Computed values

| compound | symmetry | case | functional | remark | result | lab value |
|---|---|---|---|---|---|---|
| Mn3CdTe4 | P-43m, No. 215 | - | DFT-HSE06 | not the ground state | theoretical density 4.880 g/cm3; ⟨dNN⟩ 2.784 angstrom; lattice parameter a 6.447 angstrom; mean separation ⟨d⟩ between cadmium and its 4 closest neighbors 2.842 angstrom; mean separation ⟨d⟩ between manganese and its 4 closest neighbors 2.775 angstrom | - |
| BaMg2Au2 | I4/mmm, No. 139 | - | DFT-r2SCAN | - | c-axis resistivity scaling figure of merit (ρ0λ) 23.12 10⁻¹⁶ Ω m² | - |
| MgLa2Y | P4/mmm, No. 123 | - | DFT-PBEsol | - | bulk modulus B 35 GPa | - |
| Ti4AuSnC2 | P-6m2, No. 187 | - | DFT-HSE06 | - | computed bandgap 0.0 eV | - |
| Li4SrSb2 | R-3m, No. 166 | - | DFT-r2SCAN | - | computed lowest direct bandgap 1.946 eV | - |
| Ti2TaNbGe4As4 | I4mm, No. 107 | - | DFT-PBEsol | - | aggregate compressional wave velocity VP 5.674 km s⁻¹; transverse wave speed cT in a polycrystalline solid 3.332 km s⁻¹; θD from elastic constants 432.9 K | - |
| PtAlSi | P4/nmm, No. 129 | - | SevenNet-0 (machine-learned potential) | - | bulk modulus B 150 GPa | - |
| indium arsenate | I4_1/a, No. 88 | - | SevenNet-l3i5 (machine-learned potential) | - | bulk modulus B 139 GPa | - |
| Ti2RhPtGa2 | P-6m2, No. 187 | - | DFT-PBEsol | - | formation energy -0.8 eV/atom | - |
| BaLaN | P4/nmm, No. 129 | - | DFT-r2SCAN | doubtful: differences from other cells or methods may come from unequal k-meshes, smearings or other settings | lowest optical phonon frequency at Γ (imaginary shown as negative) 39.64 cm⁻¹ | - |
| Lu3Zn2Ga | P4/mmm, No. 123 | - | DFT-HSE06 | - | average DOS within approximately ±0.2 eV of the Fermi level 0.466 states/eV per atom | - |
| MnFeB2 | Imm2 | - | DFT-r2SCAN | - | lowest optical phonon frequency at Γ (imaginary shown as negative) 270.0 cm⁻¹ | - |
| wurtzite boron phosphide | P6_3mc, No. 186 | -1.6% uniaxial strain along [11-20] | vdW-DF3-opt2 | - | mean atomic volume 12 Å^3/atom | unstrained BP (F-43m): volume = 11.77 Å³/atom (diffraction) |
| Lu2BiPO6 | R3m, No. 160 | - | DFT-HSE06 | doubtful: it includes the strain energy of another functional's geometry | formation energy -2.5 eV/atom | - |
| In3Au6Bi2Sb | P1, No. 1 | - | DFT-HSE06 | - | average DOS within approximately ±0.4 eV of the Fermi level 0.323 states/eV per atom | - |
| L10 PtPd | P4/mmm, No. 123 | - | MACE-MPA-0 (machine-learned potential) | - | formation energy 0.0 eV/atom | - |
| BaPb2F6 | Immm | - | DFT-PBEsol | doubtful | direction-averaged hole mass mh (harmonic mean) 2.988 m_e | - |
| Cs2MgH4 | I4/mmm | - | SevenNet-0 (machine-learned potential) | - | formation energy -0.3 eV/atom | - |
| Li2TlNO4 | I-42m | - | DFT-r2SCAN | - | formation energy -0.9 eV/atom | - |
| thallium(I) orthoborate | P6_3/m, No. 176 | - | DFT-HSE06 | - | computed lowest direct bandgap 2.250 eV | - |
| L12 Ni3Sn | Pm-3m, No. 221 | - | DFT-r2SCAN | - | average DOS within approximately ±0.4 eV of the Fermi level 0.765 states/eV per atom | - |
| Ti3AlC | Pm-3m, No. 221 | - | HSE03 | without LO-TO splitting | highest optical phonon frequency at Γ 715 cm⁻¹ | - |
| Al3BN2P2 | Cm | - | DFT-HSE06 | - | electron band mass 0.48 m_e | - |
| CSi5 | P2/m, No. 10 | - | DFT-r2SCAN | - | mean atomic volume 17 Å^3/atom | - |
| Ta2Nb4MoW5 | Cm, No. 8 | - | DFT-PBEsol | - | formation energy -0.1 eV/atom | - |
| Hf2VRh9 | P-3m1 | - | HISS | - | average DOS within approximately ±0.4 eV of the Fermi level 0.435 states/eV per atom; VRh3–HfRh3 mixing energy (Pm-3m endmembers as reference) 15.44 meV per atom | - |
| YInGaAlP4 | Pm | - | DFT-PBEsol | doubtful | average high-frequency dielectric constant 10.23; polarization-averaged long-wavelength refractive index 3.199 | - |
| Y3PtAg2 | P4/mmm, No. 123 | - | MACE-MPA-0 (machine-learned potential) | - | highest Γ-point phonon frequency of the simulation cell 146.1 cm⁻¹ | - |
| W5Ru3 | Pm, No. 6 | on the lattice of W5Mo3 | PBEsol+DMFT | - | largest persistent d-electron local moment in the paramagnet 0.123 μB; highest instantaneous on-site magnetic moment of the d electrons 1.567 μB; quasiparticle mass renormalization 1.097 | - |
| Ti2SiGe | P2/m, No. 10 | - | vdW-DF2 | - | average DOS within approximately ±0.2 eV of the Fermi level 0.592 states/eV per atom | - |
| RhCo3Zn4 | P4/mmm, No. 123 | on the lattice of RhPt3Zn4 | PET-OMat-S (machine-learned potential) | without LO-TO splitting | highest optical phonon frequency at Γ 191 cm⁻¹ | - |
| HfW3 | P4/mmm, No. 123 | - | optB88-vdW | - | formation energy 0.0 eV/atom | - |